cubic Fr2KYBr6 in #225 was studied in DFT-HSE06, where its theoretical VBM–CBM gap equals 5.34 eV.

tetragonal ordered YSc$_{0.5}$In$_{0.5}$N$_2$ in P4/mmm, No. 123 was studied in DFT-r2SCAN, where its theoretical smallest direct gap equals 0.272 eV.

Within DFT-PBEsol, monoclinic Mg$_2$Hg$_4$SeS$_5$ in Cm, No. 8 is found to have an orientationally averaged effective hole mass (harmonic average) of 0.282 m_0, a Voigt–Reuss–Hill shear modulus of 15.67 GPa, a modulus of elasticity (Hill average) of 43.04 GPa, a maximum phonon frequency at Γ (simulation cell) of 343.0 1/cm, a mixing energy relative to MgHg$_2$S$_3$ and MgHg$_2$Se$_3$ in the Cmc21 structure of 7.258 meV atom⁻¹ and a Poisson's ratio from the Hill-averaged bulk and shear moduli of 0.374.

Within DFT-r2SCAN, rhombohedral ordered Cd$_{0.5}$Hg$_{0.5}$Se$_{0.5}$Te$_{0.5}$ in R3m, No. 160 (+3% biaxial strain in the (0001) plane) is found to have a lowest Γ-point phonon frequency excluding acoustic modes (imaginary reported as negative) of 19.41 1/cm.

ScNi4Cd in F-43m was studied in N12, where its density of electronic states g(E) within roughly 0.2 eV on either side of the Fermi level equals 0.686 states/eV per atom.

orthorhombic ordered Mg$_{0.5}$Zn$_{0.5}$O in Pmmn, No. 59 (-1.5% biaxial strain in the (100) plane) was studied in PBEsol on HSE06 bands with spin–orbit coupling, where its directionally averaged electron mobility at room temperature equals 241.3 cm² V⁻¹ s⁻¹, its average in-plane electron mobility at room temperature (strain plane) equals 254.2 cm² V⁻¹ s⁻¹ and its electron mobility μ$_⊥$ (perpendicular to the strained plane, T = 300 K) equals 215.5 cm² V⁻¹ s⁻¹.

rhombohedral Cd$_2$Pb$_2$ZnSe$_5$ in R3m, No. 160 (on the lattice of Cd2Hg2ZnSe5) was studied in DFT-r2SCAN, where its ⟨d$_{NN}$⟩ equals 2.592 Å and its average of the 4 shortest interatomic distances from the Pb site equals 2.824 Å.

monoclinic Ir$_2$Rh$_2$Cu in Cm, No. 8 (at 10 GPa) was studied in r2SCAN+SOC, where its average volume per atom equals 13.1 Å³ per atom.

tetragonal ordered Mg$_{0.5}$Cd$_{0.25}$Zn$_{0.25}$Te in P$\bar{4}$m2, No. 115 (at 6 GPa) was studied in DFT-r2SCAN (remark: without LO-TO splitting), where its top zone-centre optical mode equals 329 1/cm.

Within CHGNet 0.3.0 (machine-learned potential), orthorhombic LaYRu$_2$Co$_2$B$_4$ in C222, No. 21 (remark: without LO-TO splitting) is found to have a top zone-centre optical mode of 481 1/cm.

orthorhombic TaRuNiCu in Pmmm, No. 47 (-1.6% biaxial strain in the (001) plane) was studied in DFT-r2SCAN, where its density of electronic states g(E) within roughly 0.2 eV on either side of the Fermi level equals 0.179 states/eV per atom, its ⟨v$_F$⟩ equals 4.276 10⁵ m/s, its strain energy E$_s$ equals 9.469 meV atom⁻¹ and its avg. in-plane stress (+ = tension) equals -7.447 GPa.

monoclinic CdSn$_2$O$_2$Br$_2$ in C2/m, No. 12 was studied in r2SCAN+rVV10, where its orientationally averaged effective hole mass (harmonic average) equals 1.051 m_0.

tetragonal SrHfO$_3$ (+3% biaxial strain in the (100) plane) was studied in DFT-PBEsol, where its strain energy E$_s$ equals 24.20 meV atom⁻¹ and its avg. in-plane stress (+ = tension) equals 9.103 GPa.

tetragonal CaAu$_2$Si$_2$ in I4/mmm, No. 139 was studied in PET-OMat-S (machine-learned potential), where its average volume per atom equals 19.4 Å³ per atom. Experimentally, it has a volume of 18.70 Å³/atom (diffraction).

tetragonal TaMnRh$_2$ in P4/mmm, No. 123 was studied in DFT-HSE06 (remark: doubtful: it relaxed to a cell whose proportions differ from the given one's by over 8%), where its density of electronic states g(E) within roughly 0.4 eV on either side of the Fermi level equals 0.355 states/eV per atom, its spin polarisation in the vicinity of the Fermi level equals -67.51 % and its largest single-site spin moment (m$_{max}$) equals 4.158 Bohr magnetons.

cubic Zr$_3$Te in Pm$\bar{3}$n, No. 223 was studied in DFT-HSE06 (remark: doubtful: it includes the strain energy of another functional's geometry), where its formation enthalpy equals -0.41 eV atom⁻¹.